formula & space group & case & functional & remark & computed E_gap [eV] & expt. \\
\hline
cubic strontium titanate & - & +1.2% biaxial strain parallel to (111) & GW (G0W0 from r²SCAN) & - & 3.36 & unstrained SrTiO3 (Pm-3m): band gap = 3.2 eV (powder, photoelectrochemical photocurrent spectrum) \\
trigonal Bi4SeS & No. 164 & - & optPBE-vdW & - & 0.00 & - \\
LiSeAsTe & Cm & - & MS2 & doubtful: the gap is so narrow that the bands may be crossed or inverted & 0.07 & - \\
tetragonal TiZr3O8 & No. 121 & -0.8% biaxial strain parallel to (001) & revM06 & - & 7.46 & - \\
monoclinic Bi3SbSeTe5 & No. 6 & - & HSE06+D3 & - & 0.58 & - \\
hexagonal TlBa2PCl2 & No. 187 & uniaxial strain ∥ [1-100]: -0.75% & rev-vdW-DF2 & - & 0.48 & - \\
triclinic Cd5S2Se2Te & No. 1 & Cm chemical order, 58% hetero-pairs & HSE06 & - & 0.00 & - \\
Pb2SnO4 & I4/mmm & - & r²SCAN & - & 2.50 & - \\
orthorhombic gallium antimonide & No. 63 & - & PBEsol & - & 0.00 & GaSb (F-43m): band gap = 0.73 eV (298 K) \\
monoclinic C4H4N8O2 & No. 14 & uniaxial strain ∥ [001]: +1.2% & HSE06+D3 & - & 3.51 & - \\
Bi2Se2Te & R3m & - & evGW0@r²SCAN & - & 0.78 & Bi2Se2Te (alloy, R-3m): band gap = 0.25 eV (ARPES at 10-80 K) \\
cubic FeBaO3 & - & uniaxial strain ∥ [001]: -1.2% & r²SCAN+SOC & - & 0.00 & - \\
CoPt2Ni5 & I4/mmm & -0.75% uniaxial strain along [001] & PBEsol+DMFT & - & 0.00 & - \\
triclinic C12H24N2Te2 & No. 2 & - & DSH & - & 3.05 & - \\
monoclinic C6H4N2Se & No. 14 & at 6 GPa & GW (G0W0 from r²SCAN) & - & 4.74 & - \\
Ti2Co3Al & P4/mmm & - & PBEsol+DMFT & - & 0.00 & - \\